Calculated properties

PET-MAD-S 1.6 (machine-learned potential) predicts that the nickel indium germanide Ni3In2Ge [P6/mmm] ((11-20) plane strained biaxially by -2.4%) has a V/N of 15.7 Å³/atom.
r2SCAN predicts that ordered Hf0.25Zr0.75GaSb [I4mm] has a V/N of 21.7 Å³/atom.
r2SCAN predicts that intermetallic AgPdGa [P-6m2] has a V/N of 15.9 Å³/atom.
MS2 predicts that half-Heusler TiPtGe [F-43m] (at 3 GPa) has a V/N of 17.0 Å³/atom.
PBEsol gives the zirconium tin oxide ZrSnO4 [I-4m2] ((001) plane strained biaxially by +0.8%) a V/N of 14.2 Å³/atom.
r2SCAN gives AlHfPtPd [F-43m] a V/N of 16.4 Å³/atom.
MACE-MPA-0 (machine-learned potential) predicts that As1 Ru2 Si1 Y1 [I4mm] has a V/N of 17.3 Å³/atom.
optPBE-vdW gives C15 Cr2Zr a V/N of 15.2 Å³/atom. When it is measured, the volume is 15.65 Å³/atom (diffraction).
LDA gives Sc2ZrMg [Pmm2] a V/N of 21.8 Å³/atom.
PBEsol gives IrPdGe [P-62m] a V/N of 14.8 Å³/atom.
r2SCAN+D3(BJ) predicts that Cl2 F1 La1 [R3m] has a V/N of 24.0 Å³/atom.
HSE06 predicts that intermetallic Y3Co2Ga [P4/mmm] ((001) plane strained biaxially by -2.25%) has a V/N of 20.8 Å³/atom.
LDA predicts that intermetallic Ta2Li [P21/m] has a V/N of 16.6 Å³/atom.
r2SCAN gives LuGa3SiGe3O14 [C2/m] a V/N of 9.7 Å³/atom.
r2SCAN gives ordered AgCd0.5Zn1.5GaS4 [P1] a V/N of 21.2 Å³/atom.
HSE06 predicts that ordered Mg0.25Cd0.5Hg0.25Se [I-42m] ((001) plane strained biaxially by -2.4%) has a V/N of 27.9 Å³/atom.